CdScInO4 (R3m), (11-20) surface, 8.7 Å film by HSE06+D3(BJ) -> ionization energy 6.37 eV
Ca2TiGeN4 (I-4) by PBEsol -> mean electron effective mass 1.01 m_e
In4PSb3 (Cm, #8) by MACE-MPA-0 (machine-learned potential) -> formation energy -0.12 eV/atom
MnAs2O6 (P-31m, #162) by PBEsol -> density 5.254 g/cm³, mean distance to the nearest neighbour 1.899 Å, lattice constant a 4.857 Å, lattice constant c 4.653 Å, mean distance from As to its 6 nearest neighbours 1.863 Å; vs lab value: a = 4.796, c = 4.692 Å (neutron powder diffraction)
SrTaO3 (R-3m, #166) by r2SCAN -> volume 13.1 Å³/atom
ZrVZn (Imma, #74) by LDA -> density of states within about 0.4 eV of the Fermi level 1.157 states/eV per atom
AlInGaTe2S2 (Pm) by PBE -> volume 28.3 Å³/atom
LaYO2I2 (Imma, #74) by vdW-DF-cx (remark: doubtful) -> hole mass (harmonic mean over directions) 0.616 m_e
ScAlN2 (R3m, #160), Va_Al^×, 28-atom host supercell by HSEsol (remark: doubtful) -> theoretical widest gap near the Fermi level 1.609 eV
Ag3Al5 (Amm2), neutral Al vacancy (site 1 of 4), 32-atom cell, Al-rich by MACE-MPA-0 (machine-learned potential) -> formation energy 0.45 eV
Tl5InI6, freestanding sheet by PBEsol (remark: doubtful) -> ionization energy 5.01 eV
CuAu-I-type Ga2SbAs by r2SCAN -> highest zone-centre vibration of the computed cell 249.0 cm⁻¹, energy of mixing from GaSb and GaAs in the F-43m structure 33.91 meV/atom
Mo2SeS3 (Cm, #8) by GLLB-SC -> theoretical band gap 1.20 eV; vs lab value: Mo2SeS3 (alloy, P63/mmc): optical gap = 1.79 eV (1 layer, photoluminescence)
KCu4Se3 (P4/mmm, #123), Ba_K, 1/4 substitution by PBEsol -> density of states within about 0.4 eV of the Fermi level 0.359 states/eV per atom
Al2Cu (C2/m, #12), (100)-oriented surface, 6.7 Å thin film by LDA (VWN) -> theoretical band gap 0.00 eV; vs lab value: bulk Al2Cu (Al2Cu type, I4/mcm): band gap = 0 eV (a metal, no gap)
TiIrO4 (Pmmm, #47), N_O (next to 1 Ir and 2 Ti), 1/16 substitution by PBE -> lattice constant a 3.090 Å, lattice constant b 6.466 Å, lattice constant c 6.546 Å, mean distance from the doped site to its 3 nearest neighbours 1.996 Å, change in volume per atom 0.342 %
LuTiN2 (P4/mmm, #123) by PBEsol -> volume 11.1 Å³/atom
perovskite potassium magnesium trifluoride (Pm-3m, #221), O_i^×, relative to the pure elements, supercell of 40 atoms by PW91 (remark: doubtful: it includes the strain energy of another functional's geometry) -> formation energy 3.73 eV
FePd3 (Pmmm, #47), (110)-oriented surface, 4.5 Å thin film by PBE -> density of states within about 0.2 eV of the Fermi level 0.875 states/eV per atom
Al6AsP2Sb3 (Pmm2, #25) by PBEsol -> mean distance from P to its 4 nearest neighbours 2.419 Å
B2 SiRu by PBE -> lattice constant a 2.937 Å; vs lab value: a = 2.9 Å (α, CsCl type)
dhcp aluminium by r2SCAN -> lattice constant a 2.809 Å, lattice constant c 9.314 Å, density 2.817 g/cm³, mean distance to the nearest neighbour 2.809 Å, shortest distance between two atoms 2.809 Å; vs lab value: Al (cubic, Fm-3m): density = 2.702 g/cm³
YScInN3 (P3m1, #156) by PBE -> volume 13.0 Å³/atom
KLiTa2O6 (R3, #146), O_i^×, relative to the pure elements, supercell of 30 atoms by SevenNet-0 (machine-learned potential) -> formation energy 1.06 eV
sphalerite zinc(II) selenide, (110)-oriented surface, 10.0 Å thin film by PBE+D4 -> electron affinity 3.77 eV; vs lab value: electron affinity = 4.12 eV ((110) face, photoemission ionisation energy minus band gap)
graphite (carbon) (P6_3/mmc, #194), freestanding sheet, 2-layer slab by LDA -> cleavage energy 0.15 J/m2
FePtSi2 (P21), (001) surface, 14.0 Å film by r2SCAN (remark: doubtful) -> work function 4.93 eV
GeSi2N4 (P2_1/m, #11), (010)-oriented surface, 7.4 Å thin film by revPBE -> ionization energy 5.70 eV
HfTaSi (Pnma), neutral Si vacancy, 24-atom cell, from the pure elements by PBEsol -> formation energy 4.27 eV
HfGeO4 (Cmmm) by CHGNet 0.3.0+D3(BJ) (machine-learned potential) -> volume 11.1 Å³/atom; vs lab value: HfGeO4 (I41/a): volume = 10.34 Å³/atom (diffraction)
Tl3AsSeS2 (Cm, #8) by GW (G0W0 from PBE) -> theoretical band gap 1.20 eV
BiRuO3 (R3c, #161), Sn_Bi, 1/6 substitution by PBEsol (remark: doubtful) -> density of states within about 0.4 eV of the Fermi level 0.531 states/eV per atom